Q: What does DFT (PBEsol) give for orthorhombic Pt5Ga3 (Pbam, No. 55)?
A: The volume per atom is 15 A^3/atom.
Experiment gives Pt5Ga3 (Cmmm) a volume of 14.74 Å³/atom (diffraction).